Computed values

crystal & space group & case & functional & calculated smallest direct gap [eV] & measured \\
\hline
HfSi₄C₅ & I4̄, no. 82 & - & HSE06@PBE & 2.730 & - \\
InGa₃O₆ & Cm, no. 8 & 3 GPa & HSE06@PBE & 3.555 & In0.5Ga1.5O3 (alloy, monoclinic beta-Ga2O3 type (dominant), C2/m): band gap = 4.55 eV (film) \\